Simulation summary

monoclinic Hf2ZrTiS2Se6 in Cm, monoclinic, (100)-plane biaxial strain: +1.5% | rev-vdW-DF2 | average volume per atom: 24.0 Å3/atom
trigonal ScAl2N3 in P3m1, trigonal | PBEsol | average volume per atom: 11.7 Å3/atom
ZrFeH2 in Cmmm | PET-OMat-S (machine-learned potential) | average volume per atom: 9.0 Å3/atom
orthorhombic InGaPSb in Pmm2, orthorhombic, (100)-plane biaxial strain: +2.4% | PBEsol+D3(BJ) | average volume per atom: 26.9 Å3/atom
PbTl2GeTe2, ultrathin sheet | PBEsol | lattice parameter a: 4.428 Å | mean nearest-neighbour distance: 2.787 Å | vertical height h between the lowest and highest atoms: 9.190 Å | shortest center-to-vertex distance in the Tl coordination polyhedron: 2.655 Å | longest Tl bond length in the first coordination shell: 2.902 Å
NbTa in P4/mmm | PBE | lattice parameter a: 2.760 Å | unit-cell parameter c: 4.855 Å | crystal density: 12.29 g cm⁻³ | mean nearest-neighbour distance: 2.760 Å
indium monosulfide, ultrathin sheet | AM05 | electron effective mass m*: 0.24 m₀
Pb3ZrTi2O9 in P4/mmm | PBEsol | average volume per atom: 12.8 Å3/atom
BaSc2HfO6 in R32 | vdW-DF-C09 | theoretical direct gap E_g,dir: 2.776 eV
tetragonal CaSn2ZnSe4 in P4mm, tetragonal, 2 GPa | r2SCAN+rVV10 | lattice parameter a: 5.030 Å | unit-cell parameter c: 7.768 Å | crystal density: 5.567 g cm⁻³ | mean nearest-neighbour distance: 2.705 Å | average distance from the Se site to its first coordination shell: 2.734 Å
KLaTi2O6 in Amm2, +1.2% shear strain between [001] and [100] | PBE | theoretical direct gap E_g,dir: 2.494 eV
tetragonal Ca2TiMnO6 in P4/mmm, tetragonal, 4 GPa | revPBE (remark: not the ground state) | maximum local spin moment: 2.488 μB
Heusler TiFe2Sn in Fm-3m, cubic, (001)-plane biaxial strain: -0.5% | LAK | energy relative to the unstrained structure: 1.061 meV/atom | mean in-plane stress (negative in compression): -2.178 GPa
cubic lead titanate, 12 GPa | LDA+SOC | theoretical bandgap: 1.50 eV
tetragonal germanium disulfide in P4_2/nmc, tetragonal, (001)-plane biaxial strain: -3% | PBE+D3(BJ) | lattice parameter a: 3.379 Å | unit-cell parameter c: 11.10 Å | crystal density: 3.583 g cm⁻³ | mean nearest-neighbour distance: 2.226 Å | shortest center-to-vertex distance in the S coordination polyhedron: 2.226 Å | longest S bond length in the first coordination shell: 2.226 Å; vs experiment: unstrained GeS2 (P42/nmc): a = 3.469, c = 10.975 Å (powder, Rietveld refinement); unstrained GeS2 (phase not stated): density 2.94 g/cm³ (287 K)
SnCdSSe, ultrathin sheet, biaxial in-plane strain ε = -1.6% | PET-OMat-S (machine-learned potential) | energy relative to the unstrained structure: 1.785 meV/atom | mean normal membrane stress (tension positive): -0.375 N/m